DFT results

W4Cr (space group R-3m), (11-20) plane strained biaxially by -2% by DFT-PBE => volume 15 Å³ per atom
2H-SiC (space group P63mc), -0.75% uniaxial strain along [11-20] by Tersoff (force field) => volume 10 Å³ per atom; vs lab value: unstrained SiC (P63mc): volume = 10.34 Å³/atom (diffraction)
ScAlGaN3 (space group C2/c) by DFT-r2SCAN => volume 10 Å³ per atom
Au2GaAlS4 (space group I-4) by DFT-PBE => volume 22 Å³ per atom